Computed values

fluorite-type TbO<sub>2</sub>, 4f electrons in the valence
functional: HSEsol
remark: in its own antiferromagnetic order
net moment: 0.0 μB/atom

orthorhombic InSmBa<sub>2</sub>Te<sub>5</sub> [#36]
functional: rVV10
energy of formation: -1.3 eV/atom

trigonal Ta<sub>2</sub>NiBa<sub>3</sub>O<sub>9</sub> [#164]
functional: revPBE
lattice constant a: 5.840 Å
lattice constant c: 7.185 Å
measured: a = 5.755, c = 7.075 Å (diffraction)

orthorhombic In<sub>2</sub>Ba<sub>2</sub>Se<sub>5</sub> [#61]
functional: PBE0
calculated least direct gap: 3.03 eV

hexagonal TaPbSe<sub>2</sub> [#187]
functional: HSEsol
volume: 24 Å³/atom
measured: volume = 23.96 Å³/atom (diffraction)

tetragonal Pb<sub>2</sub>RbBr<sub>5</sub> [#140], on the r2SCAN+rVV10 structure
functional: PBE0
calculated least direct gap: 4.64 eV
measured: optical gap = 3.42 eV (polarized optical absorption edge)

Tl-2212 (Cu<sub>2</sub>CaBa<sub>2</sub>Tl<sub>2</sub>O<sub>8</sub>)
functional: HSE06
Debye temperature: 344 K
measured: Debye temperature = 255 K (calorimetric, low-temperature limit)

orthorhombic CdYCsSe<sub>3</sub> [#63]
functional: PBE
volume: 33 Å³/atom
measured: volume = 30.91 Å³/atom (153 K, diffraction)

orthorhombic Bi<sub>2</sub>Sr<sub>2</sub>O<sub>5</sub> [#62]
functional: BLYP
energy of formation: -2.1 eV/atom

zinc-blende CuCl [F-43m]
functional: r2SCAN+rVV10
cohesive energy: 3.30 eV per atom
measured: cohesive energy = 3.16 eV per atom (heats of formation)

ε-FeSi
functional: vdW-DF2
net moment: 0.0 μB/atom
measured: FeSi (phase not stated): saturation moment per atom = 0.1 μB (5 K, disordered alloy, per Fe atom, magnetisation measurements)

YFe3 [R-3m]
functional: PBEsol
net moment: 1.2 μB/atom
measured: saturation moment per atom = 1.25 μB

tetragonal Li<sub>2</sub>B<sub>4</sub>O<sub>7</sub> [#110]
functional: r2SCAN
remark: of the electrons alone, at long wavelengths
refractive index: 1.58
birefringence: 0.0526
measured: refractive index = 1.5694 (single crystal, at 2325.42 nm, in the basal plane, 298 K), size of the birefringence = 0.055 (at 1014 nm)

In6S7 [P21/m], on the r2SCAN structure
functional: G0W0 from PBE
calculated least direct gap: 0.95 eV
measured: band gap = 0.93 eV (optical band-edge spectroscopy)

paramelaconite (Cu<sub>4</sub>O<sub>3</sub>)
functional: optB88-vdW
spin moment of Cu: 0.41 μB
measured: ordered moment = 0.46 μB (single crystal, for Cu, single-crystal neutron diffraction)

eta-Ni<sub>3</sub>Ti
functional: PBEsol
energy of formation: -0.5 eV/atom
measured: formation enthalpy = -140.16 kJ/mol (298 K)

CoP3 [Im-3]
functional: LAK
volume: 15 Å³/atom
measured: volume = 14.33 Å³/atom (diffraction)

cubic Al<sub>2</sub>CuO<sub>4</sub> [#227]
functional: revPBE+D3
lattice constant a: 8.104 Å
measured: a = 8.09 Å (H1_1 (spinel type), diffraction)

β-SiC
functional: BLYP
TO phonon at Γ: 757 cm⁻¹
measured: zone-centre TO phonon = 796 cm⁻¹ (cubic)

scheelite SrWO4 [I41/a]
functional: MS2
remark: without LO-TO splitting
top optical phonon: 933 cm-1
measured: highest zone-centre phonon = 921 cm⁻¹ (room-temperature Raman scattering)

hcp Tm
functional: r2SCAN0
lattice constant a: 3.543 Å
lattice constant c: 5.710 Å
measured: a = 3.54, c = 5.56 Å (hcp, 298 K)

CsLu7Se11 [Cmce]
functional: PBE+D3
energy of formation: -1.8 eV/atom

monoclinic GdNO<sub>5</sub>H<sub>2</sub> [#4]
functional: PBE+D3
energy of formation: -1.6 eV/atom

h-MnLuO<sub>3</sub> [#185]
functional: PBE+D3
net moment: 0.3 μB/atom